First-principles data

Q: What does AM05 give for CrCu$_2$ZnN (space group P4/mmm)?
A: The volume is 11.2 Å³ per atom.

Task: estimate the vdW-DF3-opt2 result for KHgH$_3$ (space group Pm$\bar{3}$m).
Answer: volume 13.5 Å³ per atom

Task: estimate the vdW-DF2 result for Hf$_5$Pd (space group Cmmm) (-0.5% axial strain in the [100] direction).
Answer: volume 22.0 Å³ per atom

Task: estimate the hybrid DFT (HSE06) result for Ba3ScO (space group Pm-3m).
Answer: volume 35.6 Å³ per atom

Q: What does DFT (r2SCAN) give for Ta$_2$WMo$_6$ (space group C2/m)?
A: The volume is 16.1 Å³ per atom.

Q: What does hybrid DFT (HSE06) give for monoclinic aluminum niobate (+1.5% axial strain in the [010] direction)?
A: The volume is 11.8 Å³ per atom.

Task: estimate the r2SCAN+D3(BJ) result for carbon ditelluride (space group Pbcn).
Answer: volume 35.0 Å³ per atom

Q: What does DFT (PBEsol) give for Ni$_4$In$_3$Sn$_2$Sb (space group P3m1)?
A: The volume is 18.3 Å³ per atom.

Task: estimate the DFT (r2SCAN) result for Ti2TaFe (space group P4/mmm).
Answer: volume 15.2 Å³ per atom

Task: estimate the hybrid DFT (HSE06) result for Ti4VGa3 (space group I4/mmm).
Answer: volume 15.3 Å³ per atom

Q: What does MACE-MPA-0 (machine-learned potential) give for Ti$_3$RuZn$_2$ (space group P4/mmm) (+3% axial strain in the [001] direction)?
A: The volume is 15.4 Å³ per atom.

Q: What does DFT (PBEsol) give for cesium hexafluoronickelate(IV) (space group Fm$\bar{3}$m)?
A: The volume is 19.1 Å³ per atom.

Q: What does PET-OMat-S (machine-learned potential) give for MnPt$_7$ (space group I4/mmm) (+1.5% axial strain in the [001] direction)?
A: The volume is 15.5 Å³ per atom.

Task: estimate the DFT (LDA) result for TaMnPd2 (space group I4/mmm) (remark: not the ground state).
Answer: volume 14.0 Å³ per atom

Task: estimate the hybrid DFT (HSE06) result for Ti$_5$SnGa$_2$O$_2$ (space group Amm2).
Answer: volume 14.7 Å³ per atom

Q: What does DFT (r2SCAN) give for PtAg3Cu4 (space group Pmm2) (+0.5% biaxial strain in the (100) plane)?
A: The volume is 14.2 Å³ per atom.

Task: estimate the PET-OMat-S (machine-learned potential) result for Zn$_2$Ni$_{12}$CuAg (space group Cmmm) ((001) biaxial strain, ε = -1.5%).
Answer: volume 11.4 Å³ per atom

Q: What does DFT (PBEsol) give for LaAuSb (space group P6$_3$/mmc)?
A: The volume is 25.9 Å³ per atom.
As measured, LaAuSb (P63/mmc) has a volume of 26.13 Å³/atom (295 K, diffraction).

Task: estimate the DFT (r2SCAN) result for CeLi$_2$In (space group P4/mmm).
Answer: volume 21.0 Å³ per atom

Q: What does SevenNet-l3i5 (machine-learned potential) give for UReB$_3$ (space group P6$_3$/mmc) ((0001) biaxial strain, ε = +3.6%)?
A: The volume is 12.0 Å³ per atom.
Measurements on unstrained UReB3 (P63/mmc) find a volume of 11.40 Å³/atom (diffraction).

Q: What does HSE06+D3(BJ) give for vanadium(III) bromide (space group C2/m) (ferromagnetic order)?
A: The volume is 26.2 Å³ per atom.

Task: estimate the hybrid DFT (HSE06) result for La$_3$Au$_2$Sn$_4$ (space group C2/m).
Answer: volume 27.9 Å³ per atom

Task: estimate the SevenNet-0 (machine-learned potential) result for NbMo$_2$Ru$_3$ (space group P$\bar{6}$m2).
Answer: volume 15.4 Å³ per atom

Q: What does PET-OMAD-S (machine-learned potential) give for KBiN$_2$ (space group Fd$\bar{3}$m)?
A: The volume is 27.2 Å³ per atom.

Task: estimate the HISS result for Sn$_2$Si$_4$C$_5$Ge (space group Pmm2) (at 15 GPa).
Answer: volume 12.3 Å³ per atom

Task: estimate the PET-OMAD-S (machine-learned potential) result for Ru$_7$Ga$_3$ (space group C2/m).
Answer: volume 13.5 Å³ per atom

Q: What does DFT (PBEsol) give for MoTiCSi (space group R3m)?
A: The volume is 12.8 Å³ per atom.

Q: What does PET-OMAD-S (machine-learned potential) give for Cd2GeSiN4 (space group I-4)?
A: The volume is 12.4 Å³ per atom.

Task: estimate the rVV10 result for C$_6$H$_4$F$_8$N$_2$O$_6$ (space group P$\bar{1}$) ((100) biaxial strain, ε = +1.6%).
Answer: volume 10.7 Å³ per atom
When unstrained C6H4F8N2O6 (P-1) is measured, the volume is 11.69 Å³/atom (293 K, diffraction).

Q: What does DFT (PBEsol) give for Hf$_2$MnIr$_2$NiAl$_2$ (space group P$\bar{4}$m2)?
A: The volume is 14.5 Å³ per atom.

Task: estimate the HSE06+D3(BJ) result for C6H2B2Cl2O4 (space group P-1) (at 2 GPa).
Answer: volume 11.5 Å³ per atom
In the lab, C6H2B2Cl2O4 (P-1) at ambient pressure shows a volume of 13.04 Å³/atom (100 K, diffraction).

Q: What does MACE-MPA-0 (machine-learned potential) give for Co$_3$PdNi$_2$ (space group P3m1)?
A: The volume is 11.8 Å³ per atom.